Simulation summary

We ran r2SCAN+rVV10 on the (221) surface of Ti2ReOs [Fm-3m] and found that its surface energy per unit area is 3.70 J/m^2.
We ran DFT-r2SCAN on the (0001) CaZr4Se8 surface [R-3m] and found that its E_ads(N) from r2SCAN is 0.32 eV.
We ran DFT-r2SCAN on Y12Ni6Ag [Im-3] and found that its ΔHf is -0.27 eV/atom.
We ran DFT-r2SCAN on a neutral Sr vacancy defect (Vac_Sr) in Sr14Sn3As12 [R3] and found that its vacancy-induced change in total magnetic moment is 0.00 μB.
When LiCu2Sn [P63/mmc] is calculated with DFT-r2SCAN, the atomic volume is 15.0 A^3/atom.
We ran rev-vdW-DF2 on BiCuO2 [P21/m] and found that its calculated density is 7.71 g/cm3 and its E_compound − E_competing phases is 15 meV/atom.
We ran DFT-HSE06 on Zn2InGaO5 [P63/mmc] (carriers: holes) (remark: or more) and found that its HSE06 hole effective mass along the heaviest direction is 50 m0.
We ran DFT-r2SCAN on KPrO2 [R-3m] and found that its atomic volume is 18.2 A^3/atom. As measured, KPrO2 (R-3m) has a volume of 17.83 Å³/atom (diffraction).
When Mg(HSeO3)2 [P21/c] is calculated with r2SCAN+rVV10, the calculated density is 3.60 g/cm3, the E_compound − E_competing phases is -2 meV/atom and the cohesive energy is 4.00 eV/atom.
We ran r2SCAN+rVV10 on C2N2S [Cmce] and found that its net spin moment is 0.00 μB per atom.
We ran RPA, on RPBE's structures on the (0 0 1) LaZnSbO surface [P4/nmm] and found that its E_ads^RPA(OH) is -0.23 eV.
When SrMg2F6 [P-31m] is calculated with DFT-r2SCAN, the calculated density is 3.39 g/cm3, the E_compound − E_competing phases is 21 meV/atom and the cohesive energy is 5.11 eV/atom.